Within DFT (PBEsol), substitutional I on the Te site in orthorhombic Y2Se2Te (Immm, orthorhombic) (1 out of 7) is found to have an energy of substitution of -0.10 eV.
Within r2SCAN meta-GGA, ZrTiN2 (P-3m1) is found to have a length of lattice vector a of 3.124 angstrom and a unit-cell edge length c of 15.30 angstrom.
Within r2SCAN meta-GGA, rhombohedral RuIr3S8 (R-3, rhombohedral) is found to have a ΔE_f of -0.49 eV atom⁻¹.
monoclinic Ba2Sn3O8 (C2/m, monoclinic) was studied in DFT (PBEsol), where its E_onset (α = 10 μm⁻¹) equals 3.870 eV, its reflectivity R(λ = 589 nm) equals 12.51 %, its n at 589 nm equals 2.095, its k at 589 nm equals 0.000, its n at 193 nm equals 2.343 and its k at 193 nm equals 0.776.
Within DFT (PBEsol), cubic Ti4Mn4Co4SnGe3 (P-43m, cubic) is found to have a Hill-averaged shear modulus G_H of 115.4 GPa, a Young's modulus E in the Hill approximation of 293.9 GPa, a highest zone-center phonon frequency of the computed cell of 331.4 cm⁻¹, a mixing energy relative to TiMnCoGe and TiMnCoSn in the F-43m structure of 14.76 meV atom⁻¹, a VRH Poisson's ratio of 0.273 and a polycrystalline longitudinal sound velocity of 6.663 km s⁻¹.
Within DFT (PBEsol), the (100) surface of CdVO3 (Pnma) (14.3 Å film) is found to have a surface energy γ of 0.62 J/m2.
Substitutional Ta on the Zr site (next to 6 Se) in trigonal Zr2TiS2Se4 (P3m1, trigonal) (1 out of 8) was studied in r2SCAN+SOC (remark: doubtful: it includes the strain energy of another functional's geometry), where its energy of substitution equals 1.96 eV.
Within r2SCAN+rVV10+SOC, a tetragonal ordered LaIn0.5Ga0.5(110) slab (P4/mmm, tetragonal) (5.4 Å thin film) is found to have a work function φ of 2.90 eV.
Within rMS-RPBEl, hexagonal Y5Ge3 (P63/mcm, hexagonal) is found to have a DOS within ~0.4 eV of E_F of 0.565 states/eV per atom.
Within r2SCAN meta-GGA, the (110) surface of RuNiCuAl2 (I4mm) (8.4 Å film) is found to have a surface energy γ of 1.99 J/m2.
monoclinic Mg2Pd3Pb (C2/m, monoclinic) was studied in r2SCAN+rVV10+SOC, where its calculated VBM–CBM gap equals 0.00 eV.
A neutral Al-on-Sc antisite (8-fold site) in Sc4Ag2ZnAl (R-3m) (32-atom cell) was studied in r2SCAN meta-GGA, where its DOS within ~0.4 eV of E_F equals 0.748 states/eV per atom.
A neutral Pt vacancy (next to 2 Pt, 8 Si and 4 W) in tetragonal TiWPt2Si4 (P4/mmm, tetragonal) (supercell size: 32 atoms) was studied in r2SCAN-L, where its DOS within ~0.4 eV of E_F equals 0.512 states/eV per atom.
Substitutional In on the Cd site in monoclinic CdZn3S2Se2 (Cm, monoclinic) (1 out of 4) was studied in DFT (PBEsol), where its energy of substitution equals 1.21 eV.
Within r2SCAN meta-GGA, cubic Ca2ZnSi (Fm-3m, cubic) is found to have a DOS within ~0.4 eV of E_F of 0.274 states/eV per atom.
a ZrNiAl-type LaPdSn(10-10) slab (13.1 Å thin film) was studied in rev-vdW-DF2, where its DOS within ~0.2 eV of E_F equals 0.531 states/eV per atom.
Within HSE06 hybrid DFT, triclinic ordered YSe0.25S1.75 (P1, triclinic) is found to have a volume per atom of 23.3 A^3/atom.
Within DFT (PBEsol), a neutral Bi-on-Yb antisite defect in tetragonal YbBi2O4Br (P4/mmm, tetragonal) (supercell size: 32 atoms) is found to have a DOS within ~0.4 eV of E_F of 0.320 states/eV per atom.
Within HSE06 hybrid DFT, substitutional Ge on the Si site in orthorhombic SrSiO3 (strontium metasilicate) (Pna21, orthorhombic) (1 out of 8) is found to have a length of lattice vector a of 6.499 angstrom, a lattice parameter b of 11.31 angstrom, a unit-cell edge length c of 4.711 angstrom, an average nearest-neighbor distance at the 4-coordinate dopant site of 1.746 angstrom and a volume change per atom of 0.897 %.
Within r2SCAN meta-GGA, Ga substituting for Ge in Li2PbGeCl6 (R3) (1 in 4) is found to have a total spin moment m_s of the cell of 1 μB and a largest on-site spin moment of 0.361 μB.
orthorhombic NiPd3Cu2Sn2 (Pmmm, orthorhombic) was studied in MS1 (remark: doubtful: it includes the strain energy of another functional's geometry), where its mixing energy relative to Pd2CuSn and Ni2CuSn in the Pmmm structure equals 8.227 meV atom⁻¹.
B1 plutonium monoantimonide was studied in MGGAC, where its DOS within ~0.4 eV of E_F equals 1.694 states/eV per atom, its spin polarization near the Fermi level equals 97.30 % and its largest on-site spin moment equals 5.048 μB. In the lab, it shows an ordered moment of 0.63 μB (for Pu).
Ba2TiSe4 (I4/mmm) was studied in optB88-vdW, where its DOS within ~0.2 eV of E_F equals 0.111 states/eV per atom.
A neutral W vacancy (site 1 of 3) in orthorhombic ordered TaW2.5Mo0.5 (Pbam, orthorhombic) (supercell size: 32 atoms) was studied in TM, where its DOS within ~0.4 eV of E_F equals 0.545 states/eV per atom.
tetragonal TaV5Ni2 (P-4m2, tetragonal) was studied in DFT (PBEsol), where its DOS within ~0.4 eV of E_F equals 1.304 states/eV per atom, its highest zone-center phonon frequency of the computed cell equals 356.9 cm⁻¹ and its mixing energy relative to Ta3Ni and V3Ni in the Pm-3n structure equals 25.86 meV atom⁻¹.
Within HSE06 hybrid DFT, NpO2 (Fm-3m) is found to have a calculated VBM–CBM gap of 2.53 eV. When NpO2 (Fm-3m) is measured, the optical gap is 2.85 eV (give or take 0.1, at room temperature, by optical absorption, on an epitaxial film).
Within HSE06 hybrid DFT, a (001) film of IrNiO4 (about 10 Å thick (on the ordered crystal's own axes), with N for the outermost O) (remark: doubtful) is found to have a valence band maximum below the vacuum level of 6.11 eV.
a tetragonal Sc5PdNi4(110) slab (P4/mmm, tetragonal) (4.5 Å thin film) was studied in AM05, where its work function φ equals 2.62 eV.
Within r2SCAN meta-GGA, substitutional Hf on the Zr site in tetragonal ZrIr2In (P4/mmm, tetragonal) (1 out of 8) is found to have a DOS within ~0.4 eV of E_F of 0.335 states/eV per atom.
The (100) surface of SrSnS2F (P4/nmm) (5.8 Å film) was studied in PET-MAD-S 1.6 (machine-learned potential), where its surface energy γ equals 0.62 J/m2.
A neutral Ta-on-vanadium antisite defect in rhombohedral Ta2V3Ni (R-3m, rhombohedral) (24-atom supercell, referenced to the pure elements) was studied in HSE06 hybrid DFT (remark: doubtful: it includes the strain energy of another functional's geometry), where its E_f equals 0.43 eV.
Substitutional Ge on the Ga site (next to 1 In, 2 S and 1 Se) in a sheet of In3Ga3SSe5 (1 out of 9) was studied in DFT-LDA (remark: doubtful: it includes the strain energy of another functional's geometry), where its energy of substitution equals 1.47 eV.